Calculated properties

* Ga<sub>2</sub>SeTe<sub>2</sub>, 2D slab: r²SCAN density of states within about 0.2 eV of the Fermi energy 0.346 states/eV per atom
* ScHfCu2 (P4/mmm), +1% uniaxial strain along [100]: PBEsol lowest optical phonon frequency at Γ (imaginary shown as negative) 108.0 cm-1
* Cd<sub>2</sub>Zn<sub>2</sub>S<sub>3</sub>Se (P3m1, #156), under biaxial strain of -3% in the (0001) plane: PBE0@PBE theoretical energy band gap 2.8 eV
* PbSnSeTe (R3m, #160): LDA average volume per atom 29 A^3/atom
* Ge<sub>3</sub>N<sub>4</sub> (I-43d, #220): LDA polycrystalline shear modulus in the Voigt-Reuss-Hill approximation 115.1 GPa, VRH-averaged elastic modulus E 290.6 GPa, elastic tensor component C<sub>11</sub> 290.5 GPa, elastic tensor component C<sub>12</sub> 160.8 GPa, elastic tensor component C<sub>44</sub> 168.9 GPa [expt.: Ge3N4 (γ, spinel, Fd-3m): shear modulus = 141 GPa (nanoindentation)]
* 3C-GaP: GFN1-xTB (tight binding) polycrystalline shear modulus in the Voigt-Reuss-Hill approximation 39.55 GPa, VRH-averaged elastic modulus E 99.54 GPa, elastic tensor component C<sub>11</sub> 105.5 GPa, elastic tensor component C<sub>12</sub> 50.17 GPa, elastic tensor component C<sub>44</sub> 50.25 GPa, VRH Poisson's ratio 0.258 [expt.: shear modulus = 56.5 GPa, Young's modulus = 140 GPa, C11 = 141.2 GPa (single crystal, 300 K), C12 = 62.53 GPa (zincblende, single crystal, 300 K, n-type, 1-8e16 cm-3), C44 = 70.33 GPa (single crystal, 300 K), Poisson's ratio = 0.244 (isotropic average of measured elastic constants)]
* SnSi3C2Ge2 (P3m1): PBEsol average volume per atom 17 A^3/atom
* FeCoB<sub>2</sub> (Pmc2<sub>1</sub>, #26): r²SCAN density of states within about 0.2 eV of the Fermi energy 0.371 states/eV per atom, degree of spin polarisation around E<sub>F</sub> -38.71 %, maximum local spin moment 1.633 μ_B
* PtCu2Al (R-3m): PET-OMat-S (machine-learned potential) polycrystalline shear modulus in the Voigt-Reuss-Hill approximation 40.20 GPa, VRH-averaged elastic modulus E 111.4 GPa, elastic tensor component C<sub>11</sub> 251.6 GPa, elastic tensor component C<sub>12</sub> 129.3 GPa, elastic tensor component C<sub>13</sub> 103.9 GPa, elastic tensor component C<sub>33</sub> 279.9 GPa
* Ge2BiAsTe5 (P3m1), P3m1 order with 40% unlike pairs: PBE (remark: doubtful: it includes the strain energy of another functional's geometry) energy measured from that of the P3m1 ordering with an unlike-pair fraction of 20% 5.571 meV/atom
* GaAlNP (Pmm2, #25): LDA average volume per atom 15 A^3/atom
* MnNiTi2O6 (R3), +3.38% shear strain between [11-20] and [0001]: PBE average nearest-neighbor distance ⟨d<sub>NN</sub>⟩ 1.920 Å, minimum first-shell coordination distance d<sub>min</sub> of Ni 2.055 Å, distance from nickel to the furthest atom in its first coordination sphere 2.169 Å
* Hf<sub>2</sub>VSe<sub>6</sub>, 2D slab: PW91 total magnetic moment per atom 0.1 μB/atom
* AgCuGa<sub>2</sub>Se<sub>4</sub> (I-4, #82): SCAN (remark: doubtful: it includes the strain energy of another functional's geometry) E<sub>form</sub> -0.5 eV per atom
* WTe2, sheet: HSE06 theoretical energy band gap 1.7 eV
* TiSiO<sub>4</sub> (P2<sub>1</sub>/c, #14): PBEsol ⟨d<sub>NN</sub>⟩ (Ti site, 6-fold coordination) 1.946 Å
* ordered Sn<sub>0.5</sub>Ge<sub>0.5</sub> (P6<sub>3</sub>mc, #186), under biaxial strain of +2.4% in the (11-20) plane: LDA (remark: without LO-TO splitting) top zone-centre optical mode 234 cm-1
* CaMnF<sub>4</sub> (I4/mcm, #140): PBEsol theoretical energy band gap 2.4 eV
* spinel Si<sub>3</sub>N<sub>4</sub>: PBEsol theoretical E<sub>g</sub>^dir 3.313 eV [expt.: band gap = 5.05 eV (γ, spinel)]
* Pb2HfTiO6 (P4/mmm), at 4 GPa: PBE theoretical energy band gap 1.7 eV
* La2RuScO6 (I4/m), on the lattice of La2RuAlO6: PBEsol total magnetic moment per atom 0.1 μB/atom
* Cs2NaCoF6 (R-3m), +1% biaxial strain in the (0001) plane, other dimensions held: SevenNet-l3i5 (machine-learned potential) elastic strain energy 0.854 meV/atom, mean biaxial stress (tension positive) 0.763 GPa
* Cd<sub>3</sub>HgS<sub>2</sub>Se<sub>2</sub> (Cm, #8): r²SCAN direction-averaged hole mass m<sub>h</sub> (harmonic mean) 0.278 m_0
* ordered W<sub>0.5</sub>Mo<sub>0.5</sub>O<sub>2</sub> (P-6m2, #187): PBE electron effective mass m* 0.63 m_0
* GeSi3C3Sn (P3m1), -0.8% uniaxial strain along [11-20]: PBE density of states within about 0.2 eV of the Fermi energy 0.135 states/eV per atom, elastic strain energy 0.576 meV/atom, σ (uniaxial, tension positive) -1.346 GPa
* ordered Mg<sub>0.5</sub>Zn<sub>0.5</sub>F<sub>2</sub> (Cmmm, #65): SevenNet-l3i5 (machine-learned potential) lowest optical phonon frequency at Γ (imaginary shown as negative) 75.18 cm-1
* MnPt3O8 (C2/m), -1.5% biaxial strain in the (001) plane: MACE-MPA-0 (machine-learned potential) elastic strain energy 3.417 meV/atom, mean biaxial stress (tension positive) -3.338 GPa
* ordered Sc<sub>0.5</sub>In<sub>0.5</sub>N (P4/mmm, #123), [110] axis strained uniaxially by +0.5%: PBEsol lowest optical phonon frequency at Γ (imaginary shown as negative) 147.2 cm-1
* CrSi<sub>2</sub> (P6<sub>4</sub>22, #181), [0001] axis strained uniaxially by +1.2%: r²SCAN average volume per atom 12 A^3/atom [expt.: unstrained CrSi2 (P6422): volume = 12.02 Å³/atom (diffraction)]
* TaVN (P4/nmm, #129): PET-OMAD-S (machine-learned potential) E<sub>form</sub> -1.0 eV per atom
* NbP (P-6m2): LDA average volume per atom 15 A^3/atom
* WO2Cl (P4/mmm), +0.8% biaxial strain in the (001) plane: LDA average band velocity magnitude at E<sub>F</sub> 6.509 10⁵ m/s, elastic strain energy 3.734 meV/atom, mean biaxial stress (tension positive) 4.486 GPa